scheelite-type SrMoO4 (I41/a)
functional: PET-OMAD, harmonic, on a structure that the potential relaxed and DFT didn't
remark: without LO-TO splitting
maximum zone-center phonon frequency (no LO-TO splitting): 872 cm⁻¹
experimental value: highest zone-centre phonon 888 cm⁻¹ (spontaneous Raman)

NdVO4 (I41/amd)
functional: HSE06+D3
remark: without LO-TO splitting
maximum zone-center phonon frequency (no LO-TO splitting): 939 cm⁻¹
experimental value: highest zone-centre phonon 871 cm⁻¹ (Raman)

zinc-blende GaN (F-43m)
functional: optB86b-vdW
remark: without LO-TO splitting
maximum zone-center phonon frequency (no LO-TO splitting): 529 cm⁻¹
experimental value: highest zone-centre phonon 552 cm⁻¹

delafossite CuCrO2
functional: PBE+D3
remark: without LO-TO splitting
maximum zone-center phonon frequency (no LO-TO splitting): 672 cm⁻¹
experimental value: highest zone-centre phonon 702.7 cm⁻¹ (3-layer polytype, powder, Raman)

chalcopyrite CuGaS2 (I-42d)
functional: PET-MAD, harmonic, on a structure that the potential relaxed and DFT didn't
remark: without LO-TO splitting
maximum zone-center phonon frequency (no LO-TO splitting): 347 cm⁻¹
experimental value: highest zone-centre phonon 372 cm⁻¹ (chalcopyrite, Raman spectroscopy)

K2CrO4 (Pnma)
functional: r2SCAN+rVV10
remark: without LO-TO splitting
maximum zone-center phonon frequency (no LO-TO splitting): 983 cm⁻¹

RuO2 (P42/mnm)
functional: PBE0
remark: without LO-TO splitting
maximum zone-center phonon frequency (no LO-TO splitting): 796 cm⁻¹
experimental value: highest zone-centre phonon 715 cm⁻¹ (rutile, B2g, highest of Raman-active modes only, Raman scattering)

hcp Mg
functional: r2SCAN+D4
remark: without LO-TO splitting
maximum zone-center phonon frequency (no LO-TO splitting): 266 cm⁻¹
experimental value: highest zone-centre phonon 7.23 THz (hcp, 290 K, Γ3+ mode, from force-constant fit to measured phonon data)